hexagonal TaWS4 (P-6m2) | HSE06+D3(BJ) | bulk modulus K: 76 GPa
monoclinic SrAuO2 (C2/m) | DFT-r2SCAN | θD^el: 272.6 K
Mg2CdN2 (I4/mmm) | DFT-r2SCAN | lowest zone-center optical phonon frequency (negative if imaginary): 117.3 cm^-1
cubic CsTaO3 (Pm-3m) | DFT-HSE06 | atomic volume: 13.8 Å^3/atom
monoclinic CsGaSe2 (C2/c), under 1 GPa pressure | DFT-r2SCAN | calculated Eg^dir: 3.130 eV
Pd3Cu2Ge (Cmmm), -1% uniaxial strain along [010] | DFT-PBEsol | calculated Eg: 0.00 eV
Zn2GeSiSb3As (P1) | MACE-MPA-0 (machine-learned potential) | shear modulus (VRH average): 19.71 GPa | E_Hill: 52.38 GPa | highest phonon frequency at q = 0 for the cell used in the calculation: 315.2 cm^-1 | mixing energy relative to Zn2GeSiAs4 and Zn2GeSiSb4 in the I-4 structure: 11.71 meV per atom | Hill-averaged Poisson ratio: 0.329 | longitudinal wave velocity of the polycrystalline aggregate: 3.888 km/s
cubic NiSn2 (Fm-3m) | DFT-HSE06 | atomic volume: 20.1 Å^3/atom
rhombohedral SrCaZrPbO6 (R3) | WC (remark: doubtful) | orientationally averaged effective hole mass (harmonic average): 2.167 m₀
rhombohedral V3Mo3Ni2 (R32) | DFT (LDA) | DOS near EF (about ±0.4 eV): 1.253 states/eV per atom | highest spin moment of any atom: 0.000 μ_B
monoclinic K2CaZrS4 (P2/m) | sX-LDA | calculated Eg: 1.60 eV
tetragonal RbCsMgBrCl3 (I4mm), (001) in-plane biaxial strain of +3% | PET-OMAD-S (machine-learned potential) | atomic volume: 31.7 Å^3/atom
NbBiO5 (P4/n) | DFT-PBEsol (remark: doubtful: the gap is so narrow that the bands may be inverted) | orientationally averaged effective hole mass (harmonic average): 2.880 m₀
Ta2Se (P4/nmm), +1% biaxial strain in the (001) plane | HISS | calculated Eg: 0.00 eV; vs measured: unstrained Ta2Se (P4/nmm): band gap 0 eV (a metal, no gap)
trigonal Cd2HgZn3Te6 (P3m1) | Stillinger-Weber (force field) | lowest zone-center optical phonon frequency (negative if imaginary): 22.04 cm^-1
orthorhombic Zn4S3Te (Amm2) | HISS | calculated Eg^dir: 2.109 eV
cubic spinel CdIn2O4, uniaxially strained by +1% along [001] | DFT-r2SCAN (remark: without LO-TO splitting) | highest-frequency Γ mode without LO–TO splitting: 600 cm^-1
monoclinic LaY3Sb2Se2 (Pm), (100) in-plane biaxial strain of -1.5% | DFT-PBEsol | DOS near EF (about ±0.2 eV): 0.410 states/eV per atom | ΔE vs. the undeformed cell: 3.609 meV per atom | average of the two in-plane principal stresses (tension taken as positive): -1.454 GPa
Tl3BiSe3 (R3m) | PET-OMAD-S (machine-learned potential) | bulk modulus K: 23 GPa
rhombohedral Cd2InN (R-3m), in the unit cell of Mg2InN | DFT-r2SCAN | intrinsic resistivity at 300 K: 38.7 μΩ cm
TiPt3S6Se2 (P3m1) | GFN1-xTB (tight binding) (remark: doubtful: it relaxed to a cell whose proportions differ from the given one's by over 8%) | atomic volume: 17.1 Å^3/atom
LiAuH2 (R-3m), -1.5% uniaxial strain along [0001] | DFT-r2SCAN | calculated Eg^dir: 0.944 eV
cubic NaMoIn2F6 (Fm-3m) | SevenNet-0 (machine-learned potential) | lowest zone-center optical phonon frequency (negative if imaginary): -78.09 cm^-1
hexagonal ScNi3B2 (P6/mmm) | r²SCAN-L | calculated Eg: 0.00 eV